SCAN run on nitratine (NaNO3), at a pressure of 2.5 GPa finished: calculated band gap = 3.6 eV
PBEsol run on TiAl3-type InPd3 (space group I4/mmm, no. 139) finished: elastic constant C13 = 161.7 GPa, elastic constant C33 = 203.4 GPa, elastic constant C44 = 87.74 GPa, Poisson's ratio (Hill average) = 0.362, longitudinal speed of sound in a polycrystal = 4.595 km/s, transverse speed of sound in a polycrystal = 2.135 km/s
PBEsol run on ordered Sc0.5Al0.5N (space group R-3m, no. 166) finished: calculated smallest direct gap = 2.482 eV
PBEsol on HSE06 bands with spin–orbit coupling run on ordered Ga0.5In0.5N (space group R-3m, no. 166) finished: electron mobility at 300 K (mean over directions) = 593.9 cm²/(V s), electron mobility at 300 K (in the basal plane) = 586.9 cm²/(V s), electron mobility at 300 K (along c) = 608.0 cm²/(V s), hole mobility at 300 K (mean over directions) = 74.92 cm²/(V s), hole mobility at 300 K (in the basal plane) = 58.22 cm²/(V s), hole mobility at 300 K (along c) = 108.3 cm²/(V s)
PBEsol run on Nb6SnSb (space group Pm-3, no. 200) finished: elastic Debye temperature = 347.4 K
r2SCAN run on RbO3Cl (space group R3m) finished: volume = 17 Å³ per atom; vs observed: volume = 17.51 Å³/atom (diffraction)
optB88-vdW run on rock-salt ZrN (space group Fm-3m), at 4 GPa finished: density of states within about 0.2 eV of the Fermi level = 0.336 states/eV per atom, mean Fermi velocity = 10.12 10⁵ m/s, Drude plasma energy (mean over directions) = 8.761 eV, resistivity times mean free path, ρλ (mean over directions) = 6.650 10⁻¹⁶ Ω m²; vs observed: ZrN (Fm-3m): plasma energy = 7.66 eV (film, 295 K, Drude-Lorentz fit to published optical spectra)
PBEsol run on Ta2IrCu (space group I4/mmm) finished: phonon-limited resistivity at 300 K = 23 μΩ cm
PET-OMAD-S (machine-learned potential) run on CdPbS2 (space group P-4m2, no. 115) finished: volume = 29 Å³ per atom
HSE06 run on w-BN, strained +2.25% in shear between [11-20] and [0001] finished: calculated smallest direct gap = 9.927 eV; vs observed: BN (hexagonal (layered), P63/mmc): smallest direct gap = 6.42 eV (film, 300 K, photocurrent excitation spectroscopy)
PBEsol run on TlInS2-II (space group R-3m) finished: formation energy = -0.5 eV per atom
PBEsol run on ordered AlP0.5Sb0.5 (space group P-4m2, no. 115), at a pressure of 4 GPa finished: hole mass (harmonic mean over directions) = 0.251 m_e
PET-MAD-S 1.6 (machine-learned potential) run on Ca2ZnN2 (space group I4/mmm), +1.6% biaxial strain in the (001) plane finished: energy relative to the unstrained cell = 4.179 meV/atom, mean in-plane stress, positive in tension = 2.525 GPa
r2SCAN run on AlB2-type VB2 (space group P6/mmm, no. 191), at a pressure of 15 GPa finished: density of states within about 0.2 eV of the Fermi level = 0.355 states/eV per atom, mean Fermi velocity = 5.404 10⁵ m/s, Drude plasma energy (mean over directions) = 6.430 eV, Drude plasma energy (in the basal plane) = 6.072 eV, Drude plasma energy (along c) = 7.091 eV, resistivity times mean free path, ρλ (mean over directions) = 7.028 10⁻¹⁶ Ω m²
PBEsol run on alpha-CsCl, at a pressure of 3 GPa finished: calculated band gap = 5.0 eV; vs observed: CsCl (Pm-3m) at ambient pressure: band gap = 8.3 eV
PBEsol run on Ru3Ag (space group P4/mmm) finished: formation energy = 0.4 eV per atom
PBEsol run on α-AlF3 (space group R-3c, no. 167) finished: lattice constant a = 4.973 Å, lattice constant c = 12.52 Å, density = 3.120 g/cm³, mean distance to the nearest neighbour = 1.810 Å; vs observed: a = 4.925, c = 12.448 Å (VF3 type), density = 3.1 g/cm³ (trigonal)
LDA run on La2O2Se (space group P-3m1), +2.25% uniaxial strain along [0001] finished: hole mass (harmonic mean over directions) = 0.795 m_e
PBEsol run on Ti2AlN (space group P6_3/mmc, no. 194), -2% (0001) biaxial strain finished: volume = 13 Å³ per atom
PBEsol run on Ba3MgS4 (space group Pm-3m, no. 221) finished: density = 4.026 g/cm³, mean distance to the nearest neighbour = 3.076 Å, lattice constant a = 6.152 Å, mean distance from Mg to its 6 nearest neighbours = 3.076 Å, mean distance from Ba to its 6 nearest neighbours = 3.076 Å
PBE+D3(BJ) run on B2PSb (space group R3m), +1.5% uniaxial strain along [0001] finished: electron effective mass = 0.30 electron masses
LDA run on ordered LaAs0.25P0.75 (space group Pm-3m, no. 221) finished: shear modulus (Hill average) = 46.50 GPa, Young's modulus (Hill average) = 116.9 GPa, highest zone-centre vibration of the computed cell = 213.7 cm⁻¹, energy of mixing from LaP and LaAs in the Fm-3m structure = 5.529 meV/atom, Poisson's ratio (Hill average) = 0.257, longitudinal speed of sound in a polycrystal = 5.022 km/s
GW (G₀W₀@PBE) run on NaInS2 (space group R-3m, no. 166) finished: calculated smallest direct gap = 3.159 eV
PBEsol run on InAl2P2As (space group I-4m2, no. 119) finished: bulk modulus = 75 GPa
PBE run on 3R-CaSi2, uniaxial ε_[11-20] = +2.4%, ε_⊥ = 0 finished: density of states within about 0.2 eV of the Fermi level = 0.234 states/eV per atom, mean Fermi velocity = 4.159 10⁵ m/s, Drude plasma energy (mean over directions) = 2.435 eV, resistivity times mean free path, ρλ (mean over directions) = 40.67 10⁻¹⁶ Ω m²
HSE06@PBE run on MgS (space group F-43m) finished: calculated band gap = 4.5 eV
PBEsol run on rhombohedral KNbO3 (space group R3m), -0.75% biaxial strain in the (0001) plane finished: electron effective mass = 0.61 electron masses
r2SCAN run on NbRuSi (space group F-43m, no. 216) finished: elastic constant C44 = 68.47 GPa, Drude plasma energy (mean over directions) = 4.803 eV, resistivity times mean free path, ρλ (mean over directions) = 7.870 10⁻¹⁶ Ω m², Poisson's ratio (Hill average) = 0.369, longitudinal speed of sound in a polycrystal = 6.106 km/s, transverse speed of sound in a polycrystal = 2.778 km/s
LDA run on RhAl3 (space group Pm-3m, no. 221) finished: density of states within about 0.2 eV of the Fermi level = 0.311 states/eV per atom, shear modulus (Hill average) = 51.93 GPa, Young's modulus (Hill average) = 140.0 GPa, elastic constant C11 = 224.3 GPa, elastic constant C12 = 118.3 GPa, elastic constant C44 = 51.22 GPa
PBEsol run on rock-salt NaF (space group Fm-3m) finished: volume = 12 Å³ per atom; vs observed: volume = 12.44 Å³/atom (303 K, diffraction)
PBEsol run on Bi2O2Se (space group I4/mmm, no. 139), +2.25% (001) biaxial strain (remark: without LO-TO splitting) finished: highest zone-center phonon = 406 cm⁻¹
PBEsol run on CaMg2N2 (space group P-3m1, no. 164) finished: shear modulus (Hill average) = 77.22 GPa, Young's modulus (Hill average) = 186.7 GPa, elastic constant C11 = 221.8 GPa, elastic constant C12 = 65.31 GPa, elastic constant C13 = 55.94 GPa